First-principles data

Formula & Symmetry & System & Theory & Remark & Result & observed \\
\hline
A15 V3Sn & - & silver on the vanadium site, 1/24 substitution & AM05 & doubtful: it includes the strain energy of another functional's geometry & substitution energy 0.7 eV & - \\
La6IrSn2 & #189 & - & DFT-PBEsol & without LO-TO splitting & highest Γ-point phonon frequency 131 cm-1 & - \\
In3Al2P4Sb(11-20) surface & #160 & slab thickness = 4.1 Å & DFT-HSE06 & - & calculated bandgap 2.5 eV & - \\
KLiSe & #129 & - & vdW-DF2 & - & Hill-averaged shear modulus GH 15.06 GPa; Hill Young's modulus EH 37.53 GPa; elastic stiffness coefficient c11 47.26 GPa; elastic stiffness coefficient c12 11.82 GPa; elastic stiffness coefficient c13 16.26 GPa; elastic stiffness coefficient c33 38.50 GPa & - \\
HfZrS3Te & Pm & sheet, 1 layer & HSE06+D3 & - & electron affinity 4.8 eV & - \\
NbCo4Ag & #216 & - & HISS & - & electronic DOS in a window of about ±0.4 eV centered on the Fermi energy 0.420 states/eV per atom; electron spin polarization in an energy window around EF -17.28 %; highest spin magnetic moment among all atomic sites 1.909 μB & - \\
SrV4O10 & #2 & platinum on the vanadium site (site 3 of 4), 1/8 substitution & r²SCANh & - & calculated gap between the highest occupied and lowest unoccupied levels 1.349 eV; total magnetic moment per cell 3 μB; highest spin magnetic moment among all atomic sites 0.748 μB & - \\
ZrP2O6F2 & #164 & two-dimensional structure, 1 layer thick & DFT-r2SCAN & - & ionization potential 8.3 eV & - \\
c-Zr3N4 & I-43d & Gd substituting for Zr, 1 in 12 & DFT-HSE06 & - & calculated largest energy gap near the Fermi level 1.427 eV; calculated gap between the highest occupied and lowest unoccupied levels 0.000 eV & undoped Zr3N4 (cubic Th3P4 type, I-43d): band gap 1.6 eV (direct; spectroscopy combined with theory, soft X-ray spectroscopy) \\
Mg7Ga4 & P-6m2 & Pb substituting for Ga (11-fold site), 1 in 12 & DFT-HSE06 & - & substitution energy 0.3 eV & - \\
orthorhombic MnAl6 & - & nickel on the aluminum site (site 1 of 3), 1/24 substitution & DFT-HSE06 & - & electronic DOS in a window of about ±0.4 eV centered on the Fermi energy 0.265 states/eV per atom & - \\
Sc2MnPt9 & #123 & - & DFT-PBEsol & - & electronic DOS in a window of about ±0.4 eV centered on the Fermi energy 0.698 states/eV per atom; electron spin polarization in an energy window around EF 18.05 %; highest spin magnetic moment among all atomic sites 3.763 μB & - \\
Ba6CaMg(100) surface & #139 & slab thickness = 12.7 Å & HSE12s & - & WF 2.5 eV & - \\
SrRuAlO6 & #149 & neutral strontium self-interstitial, vs. pure elements, 27 atoms/cell & mBEEF & doubtful: it includes the strain energy of another functional's geometry & defect formation enthalpy ΔHf -4.9 eV & - \\
NaLuRuH6 & #216 & scandium on the lutetium site, 1/4 substitution & PBEsol+DMFT & - & largest long-lived d-shell local moment in the paramagnetic state 0.044 μB; max. d-shell μ_inst 1.284 μB & - \\
Cu4Zr2Te5S & #8 & - & PET-OMAD-S (machine-learned potential) & - & Hill-averaged shear modulus GH 23.53 GPa; Hill Young's modulus EH 60.24 GPa; largest normal-mode wavenumber at the simulation cell's Brillouin-zone center 308.8 cm-1; ΔH_mix relative to Cu2ZrTe3 (C2/m) and Cu2ZrS3 (C2/m) -3.165 meV atom⁻¹; VRH Poisson's ratio 0.280; polycrystalline longitudinal sound velocity 3.428 km/s & - \\
CaLa2CSn & #65 & - & DFT-r2SCAN & - & volume per atom 27 Å^3/atom & - \\
Mg7Sc & #139 & neutral magnesium vacancy (next to 12 Mg), 72 atoms per supercell & DFT-HSE06 & - & electronic DOS in a window of about ±0.4 eV centered on the Fermi energy 0.451 states/eV per atom & - \\
PtPdNi2Ge4 & #6 & gallium on the platinum site, 1/4 substitution & r²SCAN+SOC & - & electronic DOS in a window of about ±0.4 eV centered on the Fermi energy 0.344 states/eV per atom & - \\
Sn3SeTe2 & P-3m1 & (11-20) surface, 8.7 Å film & WC & - & calculated minimum direct band gap 0.748 eV & - \\
ScAlN2(11-20) surface & #156 & slab thickness = 5.0 Å & DFT-r2SCAN & - & specific surface energy 1.8 J/m^2 & - \\
Cs2OsO2Cl4 & I4/mmm & (100) surface, 14.4 Å film & r²SCAN+rVV10 & - & electron affinity 4.5 eV & - \\
In8Ga & #139 & - & DFT-r2SCAN & - & E_f 0.0 eV atom⁻¹ & - \\
1T-PdSe2 & P-3m1 & sheet, 2 layers & BEEF-vdW & - & WF 5.3 eV & PdSe2 (puckered pentagonal layered, Pbca): work function 4.88 eV (film, 20 layers, Kelvin probe force microscopy) \\
CsKSiH6 & #216 & neutral hydrogen self-interstitial, vs. pure elements, 72 atoms/cell & MS1 & doubtful: it includes the strain energy of another functional's geometry & defect formation enthalpy ΔHf 1.4 eV & - \\
Cr2GaC MAX phase & #194 & sodium on the chromium site, 1/16 substitution & DFT-PBEsol & doubtful: the cells may be in different spin or electronic states, so their differences needn't come from the stated change & substitution energy 2.7 eV & - \\
V2Pt9Ga & #123 & nickel on the platinum site (site 1 of 4), Ni doping level: 11.1% & DFT-PBEsol & - & cell parameter a 3.857 Å; unit cell dimension c 11.41 Å; ⟨d⟩ from the doped site to its 12 NNs 2.687 Å; atomic volume change ΔΩ/Ω0 -2.789 % & - \\
BaAg2HfSe4(010) surface & #23 & slab thickness = 11.4 Å & SCAN & - & electron affinity 4.1 eV & - \\
Nb2TiVO8(010) surface & #44 & slab thickness = 10.0 Å & DFT-HSE06 & doubtful: a label or description may not fit the structure that was computed & calculated bandgap 0.0 eV & - \\
Al4Zr2C5 & #12 & cobalt on the aluminum site (site 2 of 2), 1/12 substitution & HSEsol & - & electronic DOS in a window of about ±0.4 eV centered on the Fermi energy 0.151 states/eV per atom; electron spin polarization in an energy window around EF 15.98 %; total magnetic moment per cell 2.424 μB; highest spin magnetic moment among all atomic sites 2.248 μB & - \\
TaPt2Se3Te3 & #8 & - & SOGGA & doubtful: it includes the strain energy of another functional's geometry & E_f -0.3 eV atom⁻¹ & - \\
LuRhSn & P31m & - & DFT-PBEsol & - & electronic DOS in a window of about ±0.4 eV centered on the Fermi energy 0.549 states/eV per atom & - \\